DFT results

Crystal & Symmetry & experiment & Theory & Result \\
\hline
SrZnIn2 & Cmcm & - & r²SCAN & width of the energy range where the principal components of Re ε differ in sign 0.00 eV; mean ε2 over 800–2500 nm (interband only, no Drude term) 24 \\
Ti$_4$GaC$_2$P & P$\bar{6}$m2 & - & r²SCAN & unscreened Drude plasma energy 3.94 eV; smallest principal Drude plasma energy ħω_p 2.63 eV; lowest-energy plasmon 17.32 eV; percentage of solar radiation absorbed by an opaque slab 48 %; luminous transmittance of a 10 nm thick film 25 %; width of the energy range where the principal components of Re ε differ in sign 0.00 eV \\
NiRhAsO$_6$ & P$\bar{3}$1c & - & r2SCAN+U & plasma energy 0.90 eV; r.m.s. Fermi speed 1.57 ×10⁵ m/s; bulk resistivity × electron mean free path 110 ×10⁻¹⁶ Ω m²; min. plasma freq. 0.61 eV; ω$_p$,max 1.01 eV; ρ × λ (best axis) 91.0 ×10⁻¹⁶ Ω m² \\
Ba$_2$TiO$_3$F & P4/nmm & - & r2SCAN+U & AFM–PM transition temperature T$_N$ 2.2 K; magnetic transition temperature from mean-field theory (MFT) 5.5 K; Θ$_{CW}$ -4.3 K; spin-wave bandwidth 3.5 meV; highest magnon speed 1.5 km s⁻¹ \\
tongbaite (chrome carbide) & - & bulk modulus 319 GPa (polycrystal, ultrasonic interferometry) & r²SCAN & bulk modulus B$_0$ 240 GPa \\
OsHBrCl$_6$ & P1 & - & r2SCAN+rVV10 & c-axis electron effective mass 1.4 m_e; effective electron mass at 20° to the b* axis 17 m_e; m$_e$* at 20° from a 39 m_e \\
Ni$_4$InSb$_{12}$ & Im$\bar{3}$ & - & r²SCAN & ratio of absorption cross-section to particle volume for a small sphere suspended in water at wavelengths of 400 to 700 nm 10 μm²/μm³; ratio of absorption cross-section to particle volume for a small sphere suspended in water at wavelengths of 700 to 1350 nm 4.3 μm²/μm³ \\
Ti$_5$Ta$_5$Nb$_2$ & P$\bar{1}$ & - & r²SCAN & DOS at E$_F$ with SOC 1.49 per eV per atom; binding energy per atom relative to free atoms (SOC included) 6.07 eV/atom \\
VFe$_3$Pt$_{12}$ & P4/mmm & - & r²SCAN & nearest-neighbour bond length d(Fe–Pt) 2.71 angstrom; distance between nearest platinum atoms 2.74 angstrom; nearest-neighbour bond length d(V–Pt) 2.74 angstrom \\
CeAm$_5$N$_6$ & C2/m & - & HSE & computed band gap in one spin channel 1.71 eV \\
Cs$_2$LaNpSe$_4$ & P$\bar{3}$m1 & - & r2SCAN+rVV10 & m$_e$* (DOS) 0.73 m_e; effective density of states in the conduction band at 300 K 1.6e+19 per cm³; energy distance to the next-lowest conduction band with the same spin orientation 0.23 eV; E$_{CBM}$(opposite spin) − E$_{CBM}$ 0.15 eV; valence-band hole effective mass 0.86 m_e; valence band DOS mass 1.3 m_e \\
YbFeNiGe$_2$ & I$\bar{4}$m2 & - & r²SCAN & number of 3d electrons per nickel atom in filled states 8.9; occupied Ni 3d band center relative to the Fermi level -1.98 eV; number of 4s electrons per germanium atom in filled states 1.3; occupied Ge 4s band center relative to the Fermi level -9.27 eV; number of 4p electrons per germanium atom in filled states 3.1; occupied Ge 4p band center relative to the Fermi level -3.36 eV \\